First-principles data

Mg2SeI2 [P-3m1], sheet, 3 layers
functional: HSE06+D3
computed minimum direct energy gap: 3.921 eV

CsH2PO4 [Fdd2]
functional: r²SCAN
volume: 14.7 Å³/atom
measured: CsH2PO4 (P21/m): volume = 14.67 Å³/atom (diffraction)

monoclinic LaLuW$_3$O$_{12}$ [Cc]
functional: B1WC
threshold energy for strong absorption (10 per micrometer): 5.367 eV
reflectance at 589 nm: 12.18 %
589 nm refractive index: 2.072
optical extinction coefficient at a wavelength of 589 nm: 0.000
193 nm refractive index: 2.689
optical extinction coefficient at a wavelength of 193 nm: 1.036

Pd3S2 [R32]
functional: PBEsol+DMFT
max. long-lived d moment (PM state): 0.035 Bohr magnetons
largest instantaneous d-shell moment m$_{inst}$: 0.860 Bohr magnetons
QP mass enhancement: 1.096

WRuNi2 [I4/mmm], (100) surface, 7.3 Å film
functional: MACE-MPA-0 (machine-learned potential)
surface energy γ: 2.65 J m⁻²

Sc4Ni2GaGe4 [C2/m], (110) surface, 3.8 Å film
functional: GGA-PBEsol
surface energy γ: 1.77 J m⁻²

Hg4SSeTe2 [I-42m], neutral Hg_S, 32-atom cell, from the pure elements
functional: GGA-PBEsol
E$_f$: 1.60 eV

cubic K$_4$MnCl$_6$ [Im$\bar{3}$m], neutral Mn vacancy, 44 atoms/cell
functional: r²SCAN
average outward breathing displacement of the defect's nearest neighbours: 0.546 Å
max. displacement of host atoms: 0.546 Å